{"compound": "M'-YTaO4", "space_group": "P2/c", "method": "DFT-PBEsol", "mean electron effective mass [electron masses]": 1.68}
{"compound": "HfRe2", "space_group": "P63/mmc", "method": "DFT-PBEsol", "lattice constant a [Å]": 5.224, "lattice constant c [Å]": 8.562, "density [g/cm³]": 18.09, "mean distance to the nearest neighbour [Å]": 2.721, "shortest distance from Re to its first shell of neighbours [Å]": 2.533, "longest distance from Re to its first shell of neighbours [Å]": 2.691, "expt.": "a = 5.239, c = 8.584 Å"}
{"compound": "Al2LaLuO6", "space_group": "I-42m", "system": "pressure: 3 GPa", "method": "DFT-PBE", "change in volume [%]": -1.518}
{"compound": "ordered Hg0.5Zn0.5S", "space_group": "P3m1", "method": "DFT-PBE", "volume [Å³ per atom]": 23}
{"compound": "LuO8V2Y", "space_group": "I-4m2", "system": "biaxially strained by +3% in the (001) plane", "method": "DFT-PBE", "lattice constant a [Å]": 7.312, "lattice constant c [Å]": 6.174, "density [g/cm³]": 4.967, "mean distance to the nearest neighbour [Å]": 1.830, "shortest distance from O to its first shell of neighbours [Å]": 1.722, "longest distance from O to its first shell of neighbours [Å]": 1.724}
{"compound": "Pt2Si", "space_group": "P63/mmc", "method": "DFT-PBE", "density of states within about 0.2 eV of the Fermi level [states/eV per atom]": 0.412}
{"compound": "In2Al5PAs6", "space_group": "Cm", "method": "PET-OMAD-S+D3(BJ) (machine-learned potential)", "bulk modulus [GPa]": 70}
{"compound": "layered perovskite KLaO4Ti", "system": "biaxially strained by -0.8% in the (001) plane", "method": "SevenNet-0 (machine-learned potential)", "energy relative to the unstrained cell [meV/atom]": 0.848, "mean in-plane stress, positive in tension [GPa]": -1.176}